Mo3Pd2N (P4132): calculated and measured properties

Lattice constant a: experiment: 6.818 Å (powder, X-ray diffraction); 6.817 Å (synchrotron powder X-ray diffraction) | calculated: DFT-r2SCAN 6.824 Å
Volume: experiment: 13.20 Å³/atom (diffraction) | calculated: DFT-PBEsol 13 Å³/atom; PET-MAD-S 1.6 (machine-learned potential) 13.22 Å³/atom; DFT-r2SCAN 13.24 Å³/atom
Bulk modulus: experiment: 333 GPa (cubic, 300 K, high-pressure powder XRD in diamond-anvil cell) | calculated: DFT-r2SCAN 287 GPa